First-principles data

crystal & symmetry & case & functional & remark & result & expt. \\
\hline
Sc₂AlIn₃N₆ & Cm, No. 8 & - & PET-MAD-S 1.6+D3(BJ) (machine-learned potential) & - & ΔHf -0.95 eV per atom & - \\
pyrite-type PtBi₂ & - & - & rev-vdW-DF2 & doubtful: it includes the strain energy of another functional's geometry & ΔHf -0.13 eV per atom & - \\
LiNbO2 & P63/mmc & (11-20) surface, 5.7 Å film & MACE-MPA-0+D3(BJ) (machine-learned potential) & - & specific surface energy 1.98 J m⁻² & - \\
Ta₂NbP₃(101̄0) & P6̄2m, No. 189 & d_slab = 19.7 Å & r²SCAN & - & N(E) within ~0.2 eV of EF 0.268 states/eV per atom & - \\
coesite (SiO2) & C2/c & Al substituting for Si (site 1 of 2), 1 in 8 & r²SCAN & - & cell length a 7.209 Å; cell parameter along the b axis 12.51 Å; c-axis lattice parameter 7.219 Å; average bond length at the dopant site (4 nearest neighbors) 1.731 Å; relative change in volume per atom 3.290 % & - \\
rocksalt VC(001) & - & d_slab = 16.6 Å & GGA-PBEsol & - & work function Φ 4.36 eV & VC (Fm-3m): work function = 3.85 eV (298 K) \\
GeSb2Te4 & R-3m & neutral Ge-on-Sb antisite, 28-atom cell, from the pure elements & GGA-PBE & - & formation energy -0.04 eV & - \\
Ti₂NbN₃(001) & I4/mmm, No. 139 & d_slab = 19.2 Å & GGA-PBE & - & N(E) within ~0.2 eV of EF 0.431 states/eV per atom & - \\
ordered Hf₀.₇₅Zr₀.₂₅Se₂ & C2/m, No. 12 & sheet, 1 ML & r2SCAN+D3(BJ) & - & electron affinity χ 5.00 eV & - \\
Li2PtF6 & P42/mnm & (001) surface, 9.2 Å film & GGA-PBEsol & - & mean distance to the closest neighbouring atom 1.933 Å; geometric slab thickness excluding atomic radii 7.526 Å; shortest nearest-neighbor distance 1.875 Å & - \\
LiNiSSe & P3m1 & - & GGA-PBE & doubtful: it includes the strain energy of another functional's geometry & ΔHf -0.59 eV per atom & - \\
Ge₂Sb₂Se₅ & P3̄m1, No. 164 & - & r2SCAN+rVV10 & - & calculated band-gap energy 0.32 eV & - \\
GeSeS & Cc, No. 9 & - & optB88-vdW & doubtful: it includes the strain energy of another functional's geometry & energy relative to the composition-weighted average of GeSe₂ and GeS₂ in their Fdd2 forms 0.039 meV atom⁻¹ & - \\
HfSi₄C₅ & I4̄, No. 82 & C-site N (N_C) (next to 4 Si), 1 in every 20 substituted & GGA-PBE & - & substitution energy -0.44 eV & - \\
Mg₂PBr(112̄0) & R3m, No. 160 & d_slab = 8.5 Å & HSE06@PBE & - & calculated Eg^dir 2.003 eV & - \\
ordered SnS₁.₅Se₀.₅ & C2/m, No. 12 & sheet, 1 ML & PET-OMAD-S+D3(BJ) (machine-learned potential) & - & ΔHf -0.41 eV per atom & - \\
Li₃SbO₄(100) & I4/mmm, No. 139 & d_slab = 8.3 Å & r²SCAN & - & electron affinity χ 3.49 eV & - \\
ordered Ge₀.₅Si₀.₅O₂ & Cmmm, No. 65 & - & GGA-PBE & - & calculated Eg^dir 3.078 eV & - \\
hcp Cu & P63/mmc & (0001) surface, 16.6 Å film & LDA & - & work function Φ 5.21 eV & Cu (Fm-3m): work function = 4.7 eV (approximate value, photoelectric) \\
Nb₃Mo₄(110) & C2/m, No. 12 & d_slab = 8.7 Å & GGA-PBE & - & N(E) within ~0.2 eV of EF 0.774 states/eV per atom & - \\
bct Si & I4/mmm, No. 139 & - & r²SCAN & - & mean atomic volume 21.3 Å3/atom & Si (Fd-3m): volume = 20.02 Å³/atom (diffraction) \\
ZnTe & I4̄m2, No. 119 & neutral Zn-on-Te antisite (Zn_Te), 32-atom supercell at +1.2% equibiaxial strain parallel to (001), Te-rich growth conditions & PET-OMat-S+D3(BJ) (machine-learned potential) & - & formation energy 4.25 eV & - \\
Pt5SSe5Te4 & Cm & Sb substituting for Pt (next to 2 Se and 4 Te), 10% Sb & GGA-PBE & - & N(E) within ~0.4 eV of EF 0.324 states/eV per atom & - \\
ordered Ge₀.₂Si₀.₈C & P3m1, No. 156 & neutral Ge-on-Si antisite (Ge_Si) (site 4 of 4), 40-site supercell, all Δμ = 0 relative to the elemental phases & GGA-PBE & doubtful: it includes the strain energy of another functional's geometry & formation energy 1.38 eV & - \\